Computed values

Crystal; Space group; Case; Method; Remark; Result; measured
Zr₄S₄SeTe₃; No. 8; -; DFT-PBEsol; -; density of electronic states g(E) within roughly 0.4 eV on either side of the Fermi level 0.203 states/eV per atom; -
ordered PbS₀.₅Se₀.₅; No. 129; -; SevenNet-l3i5 (machine-learned potential); -; volume 28.6 Å^3/atom; -
2H-CuScO₂; -; -; PW91; doubtful; hole effective mass (harmonic mean over directions) 1.960 m_e; -
NbMoTiVSi4; Pmm2; 2 + 2 superlattice; MACE-MPA-0 (machine-learned potential); -; volume 14.6 Å^3/atom; -
ordered W₀.₅Mo₀.₅Se₂; No. 187; -; GW (G₀W₀@PBE); doubtful; calculated energy gap 1.10 eV; W0.5Mo0.5Se2 (monolayer, P63/mmc): optical gap 1.57 eV (monolayer, 300 K, photoluminescence)
BaTaO₃; No. 221; -; DFT-PBE; doubtful; density of electronic states g(E) within roughly 0.4 eV on either side of the Fermi level 0.231 states/eV per atom; -
TaVNbCN₂; No. 38; superlattice with 1/1 periodicity; DFT-r2SCAN; -; average distance between V and its 6 nearest neighbours 2.079 angstrom; -
CuPt-ordered Ga₀.₅Al₀.₅As; -; -; mBJ; -; hole effective mass (harmonic mean over directions) 0.215 m_e; -
anatase HfO2; I41/amd; -; DFT-PBEsol; -; "D_calc 8.368 g/cm³; mean NN distance 2.055 angstrom; lattice parameter a 3.984 angstrom; lattice constant c 10.53 angstrom; average distance between Hf and its 6 nearest neighbours 2.079 angstrom"; HfO2 (tetragonal, P42/nmc): density 10.1 g/cm³
LiBiSn₂O₆; No. 146; -; DFT-PBEsol; -; conduction-band effective mass 0.96 m_e; -
HfTiSiGe; No. 51; superlattice with 2/2 periodicity; vdW-DF2; doubtful: it relaxed to a cell whose proportions differ from the given one's by over 8%; heat of formation -0.22 eV atom⁻¹; -
SnS₂; -; two-dimensional crystal, parallel-stacked bilayer, S on top of S; DFT (LDA); -; interlayer binding energy of the bilayer 0.066 J m-2; -
ordered InI₀.₅Br₀.₅; No. 12; superlattice with 2/2 periodicity; DFT-PBEsol; -; "average distance between I and its 5 nearest neighbours 3.347 angstrom; average distance between Br and its 5 nearest neighbours 3.176 angstrom"; -
SnGe₃TeSe₂S; No. 6; superlattice with 3/3 periodicity; SCAN; doubtful: it includes the strain energy of another functional's geometry; heat of formation -0.18 eV atom⁻¹; -
InTe; -; sheet, two layers, turned 180°, Te over Te; DFT (LDA); -; ionisation energy 5.37 eV; -
HfCoNi; No. 74; superlattice with 1/1 periodicity; DFT-r2SCAN; -; "density of electronic states g(E) within roughly 0.4 eV on either side of the Fermi level 0.874 states/eV per atom; spin polarization near E_F -34.59 %; maximum local spin moment 1.200 μB"; -
AlGaP2; P-4m2; 4 + 4 superlattice; PBE+D3; -; conduction-band effective mass 0.37 m_e; -
WSeS; No. 160; superlattice with 1/1 periodicity; PET-OMat-S+D3(BJ) (machine-learned potential); -; volume 18.6 Å^3/atom; -
BInP2; P-4m2; -; DFT-PBE; -; heat of formation 0.06 eV atom⁻¹; -
ZrNbTi₂Ge₄; No. 47; superlattice with 1/1 periodicity; DFT-PBEsol; -; density of electronic states g(E) within roughly 0.4 eV on either side of the Fermi level 0.556 states/eV per atom; -
AuBiNCl; R3m; -; vdW-DF-cx; -; density of electronic states g(E) within roughly 0.4 eV on either side of the Fermi level 0.616 states/eV per atom; -
MgZnPI; No. 6; superlattice with 1/1 periodicity; GLLB-SC; doubtful; hole effective mass (harmonic mean over directions) 0.416 m_e; -
Rb2Li2SeS; P4mm; 1 + 1 superlattice; DFT-PBEsol; -; heat of formation -1.21 eV atom⁻¹; -
ordered AlTe₀.₅Se₀.₅; -; two-dimensional crystal, two monolayers stacked with a 180° twist, selenium over hollow sites; DFT (LDA); doubtful; ionisation energy 5.09 eV; -
HfScN₂; No. 123; superlattice with 3/3 periodicity; DFT-PBE; -; θ_D from elastic constants 631.8 K; -
BiSbSTe₂; -; two-dimensional crystal, 2L, parallel, top-layer Te over bottom-layer Sb; PBE+D3(BJ); -; interlayer binding energy of the bilayer 0.383 J m-2; -
Sc2AlN3; Immm; -; MS2; -; calculated energy gap 0.84 eV; -
ZrMoGe₂Si₂; No. 38; -; PET-OMAD-S (machine-learned potential); -; heat of formation -0.38 eV atom⁻¹; -
W₂N; No. 166; -; r2SCAN+rVV10; -; volume 12.1 Å^3/atom; -
Na₆ZnAlSn; No. 8; superlattice with 1/1 periodicity; DFT-PBEsol; -; density of electronic states g(E) within roughly 0.4 eV on either side of the Fermi level 0.355 states/eV per atom; -
NiAuZn₂; No. 123; -; MACE-MPA-0 (machine-learned potential); -; "polycrystalline shear modulus in the Voigt-Reuss-Hill approximation 45.28 GPa; Hill-averaged Young's modulus 121.5 GPa; elastic modulus C11 174.4 GPa; elastic modulus C12 96.57 GPa; elastic modulus C13 115.5 GPa; elastic modulus C33 150.0 GPa"; -
Sc₂SeTe₂; -; two-dimensional crystal, two monolayers stacked with a 180° twist, tellurium above selenium; PBE+D3(BJ); -; "lattice parameter a 4.005 angstrom; mean NN distance 2.775 angstrom; distance between the outermost atomic planes 17.05 angstrom; spacing d between monolayer centers in the bilayer 10.35 angstrom"; -